Calculated properties

r2SCAN predicts that AlBN2 in P3m1 (-1% biaxial strain in the (0001) plane) has a lowest optical phonon frequency at Γ (imaginary shown as negative) of 318.0 1/cm, a lattice thermal conductivity (κxx + κyy + κzz)/3 at 300 K of 38.56 W m⁻¹ K⁻¹, a κL (⊥ c, 300 K) of 32.73 W m⁻¹ K⁻¹, a κph ∥ c at 300 K of 50.21 W m⁻¹ K⁻¹ and a Tr(κL)/3 at 300 K with zero isotopic mass variance of 38.97 W m⁻¹ K⁻¹. r2SCAN predicts that trigonal Y2HfAs3 in P-3m1 has a basal-plane resistivity due to electron-phonon scattering at 300 K of 22.32 uOhm cm, a phonon-limited resistivity along the c axis at 300 K of 40.06 uOhm cm, an electron-phonon coupling parameter of 0.265 and an electron mean free path at 300 K of 9.501 nm. PBEsol gives tetragonal Si5Sn in I-4m2 an elastic constant C33 of 133.3 GPa, an elastic constant C44 of 60.81 GPa, a Voigt-Reuss-Hill Poisson ratio ν_VRH of 0.243, an empirically predicted hardness HV of 7.657 GPa, a polycrystalline longitudinal elastic wave velocity vl of 6.781 km/s and a polycrystalline shear wave velocity of 3.953 km/s. PBEsol gives tetragonal K4Sr4AsPBi2 in I4mm (remark: doubtful) a direction-averaged hole mass mh (harmonic mean) of 1.140 m₀. HSE06 gives cubic Cs2AgBiBr6 in Fm-3m ((001)-plane biaxial strain: +0.5%) a calculated Eg of 2.21 eV. As measured, unstrained Cs2AgBiBr6 (cubic double perovskite, Fm-3m) has a band gap of 2.3 eV (powder, UV-Vis absorption). r2SCAN gives CuAuSn8 in C222 (remark: without LO-TO splitting) a highest-frequency Γ mode without LO–TO splitting of 143 1/cm. optB88-vdW gives hexagonal AgCu in P63/mmc (lattice fixed to that of SnCu) a near-Fermi-level density of states (DOS, window half-width ≈ 0.2 eV) of 0.302 states/eV per atom and an average Fermi velocity of 8.424 10⁵ m/s. AM05 gives orthorhombic BaSrBiInS5 in Cmc21 (remark: doubtful: it includes the strain energy of another functional's geometry) an E_form of -1.36 eV atom⁻¹. PBEsol predicts that ZnInF6 in R-3 has an incompressibility of 17 GPa. PBEsol gives orthorhombic Al2BiSbO8 in Cmmm an incompressibility of 199 GPa. PBEsol predicts that Fe4ZnGa3Al4 in Imm2 has an E_form of -0.22 eV atom⁻¹. HSE12s gives tetragonal SrRhAl6 in P4/mmm a calculated Eg of 0.00 eV. PET-OMat-S (machine-learned potential) predicts that orthorhombic W3NbC2N2 in Pmm2 has an E_form of -0.35 eV atom⁻¹. SevenNet-l3i5 (machine-learned potential) predicts that tetragonal Ag2MgSiTe4 in I-42m has a G_Hill of 11.28 GPa, an E_Hill of 30.70 GPa, an elastic constant C11 of 47.83 GPa, an elastic constant C12 of 33.78 GPa, an elastic constant C13 of 30.71 GPa and an elastic constant C33 of 46.17 GPa. SCAN+rVV10 gives HgCd2STe2 in Cm (remark: doubtful: the gap is so narrow that the bands may be inverted) a me* of 0.04 m₀. r2SCAN+rVV10 predicts that orthorhombic Ta3Mn3Ir3Al2Tl in Imm2 has an E_form of -0.35 eV atom⁻¹.